CaCu5-type LaCo5 [P6/mmm] was studied in revTPSS, where its density of states within about 0.2 eV of the Fermi energy equals 1.573 states/eV per atom, its spin polarization near E_F equals -81.07 % and its highest spin moment of any atom equals 1.601 Bohr magnetons. When it is measured, the ordered moment is 1.6 μB (for Co, 293 K, time-of-flight neutron powder diffraction).
Within r2SCAN, PtGe3Se3Te [P4/mmm, #123] (-2% uniaxial strain along [110]) (remark: doubtful) is found to have a density of states within about 0.2 eV of the Fermi energy of 0.221 states/eV per atom.
hexagonal close-packed Ir (+1% biaxial strain in the (0001) plane) was studied in LDA, where its density of states within about 0.2 eV of the Fermi energy equals 1.159 states/eV per atom and its average in-plane stress (tensile positive) equals 6.791 GPa.
MnBi [P6_3/mmc, #194] (at 4.5 GPa) was studied in revTPSS, where its density of states within about 0.2 eV of the Fermi energy equals 0.438 states/eV per atom, its mean Fermi speed equals 6.197 10⁵ m/s, its spin polarization near E_F equals 10.19 % and its highest spin moment of any atom equals 3.367 Bohr magnetons. In the lab, MnBi (P63/mmc) at ambient pressure shows an ordered moment of 3.9 μB (single crystal, for Mn, 5 K, single-crystal neutron diffraction).
ZrTiSi2 [Pmmm] was studied in PBE, where its density of states within about 0.2 eV of the Fermi energy equals 0.505 states/eV per atom and its mean Fermi speed equals 4.678 10⁵ m/s.
hexagonal WN [P-6m2, #187] was studied in r2SCAN+rVV10, where its density of states within about 0.2 eV of the Fermi energy equals 0.476 states/eV per atom and its mean Fermi speed equals 7.549 10⁵ m/s.
LiScMn2O4 [P4/mmm, #123] (on the lattice of LiScFe2O4) was studied in optB88-vdW, where its density of states within about 0.2 eV of the Fermi energy equals 0.286 states/eV per atom, its spin polarization near E_F equals -44.87 % and its highest spin moment of any atom equals 2.933 Bohr magnetons.
Within PBE, cubic perovskite SrRuO3 is found to have a density of states within about 0.2 eV of the Fermi energy of 0.395 states/eV per atom, a spin polarization near E_F of -10.91 % and a highest spin moment of any atom of 1.475 Bohr magnetons. When SrRuO3 (perovskite, Pnma) is measured, the ordered moment is 1.4 μB (for Ru, neutron diffraction).
HfTe2 [P-3m1, #164] (+1.2% uniaxial strain along [0001]) was studied in r2SCAN, where its density of states within about 0.2 eV of the Fermi energy equals 0.228 states/eV per atom and its mean Fermi speed equals 4.762 10⁵ m/s.
VCr3C4 [Pmmm, #47] (on the lattice of VCr3N4) was studied in PBE, where its density of states within about 0.2 eV of the Fermi energy equals 0.923 states/eV per atom, its spin polarization near E_F equals 43.93 % and its highest spin moment of any atom equals 1.254 Bohr magnetons.
Ge2C3 [R3m, #160] (-2.25% biaxial strain in the (0001) plane) was studied in GFN1-xTB (tight binding), where its density of states within about 0.2 eV of the Fermi energy equals 0.131 states/eV per atom.
HfTi2NbSi4 [Pmmm, #47] was studied in r2SCAN+SOC, where its density of states within about 0.2 eV of the Fermi energy equals 0.540 states/eV per atom.
Co5PdGe2Si [Amm2, #38] (at 3 GPa) was studied in PBEsol, where its density of states within about 0.2 eV of the Fermi energy equals 0.880 states/eV per atom, its spin polarization near E_F equals -45.05 % and its highest spin moment of any atom equals 0.963 Bohr magnetons.
NbMoS3Se [P3m1, #156] (at 2 GPa) was studied in r2SCAN, where its density of states within about 0.2 eV of the Fermi energy equals 0.436 states/eV per atom.
Within LDA, WPdGe2 [P2_1, #4] is found to have a density of states within about 0.2 eV of the Fermi energy of 0.310 states/eV per atom.
WNi2Al [Fm-3m, #225] (at 8 GPa) was studied in PBE, where its density of states within about 0.2 eV of the Fermi energy equals 0.641 states/eV per atom.
Within PBE+rVV10L, AgCuAu [I4mm, #107] (at 16 GPa) is found to have a density of states within about 0.2 eV of the Fermi energy of 0.285 states/eV per atom and a mean Fermi speed of 10.68 10⁵ m/s.
CoPt3Ge2Si2 [Pm, #6] was studied in rSCAN, where its density of states within about 0.2 eV of the Fermi energy equals 0.295 states/eV per atom.
Ge-IV (-3% biaxial strain in the (111) plane) was studied in PBE, where its density of states within about 0.2 eV of the Fermi energy equals 0.210 states/eV per atom, its energy difference ΔE with respect to the unstrained lattice equals 15.50 meV atom⁻¹ and its average in-plane stress (tensile positive) equals -3.820 GPa.
Within LDA, Y2AlSi2 [Immm, #71] is found to have a density of states within about 0.2 eV of the Fermi energy of 0.482 states/eV per atom.
Within PBE, CoNiAl2 [P4/mmm, #123] (at 1.5 GPa) is found to have a density of states within about 0.2 eV of the Fermi energy of 0.579 states/eV per atom and a mean Fermi speed of 3.665 10⁵ m/s.
Fe3Co3Zn2C2 [P4mm, #99] (+2% biaxial strain in the (001) plane, other dimensions held) was studied in PBEsol, where its density of states within about 0.2 eV of the Fermi energy equals 0.792 states/eV per atom, its spin polarization near E_F equals -68.25 %, its highest spin moment of any atom equals 1.530 Bohr magnetons, its energy difference ΔE with respect to the unstrained lattice equals 14.51 meV atom⁻¹ and its average in-plane stress (tensile positive) equals 10.63 GPa.
InAu2Sb3 [Imm2] was studied in PBE+D3, where its density of states within about 0.2 eV of the Fermi energy equals 0.437 states/eV per atom.
Within rev-vdW-DF2, PbWS3Se [P3m1, #156] (on the lattice of SnWS3Se) is found to have a density of states within about 0.2 eV of the Fermi energy of 0.662 states/eV per atom.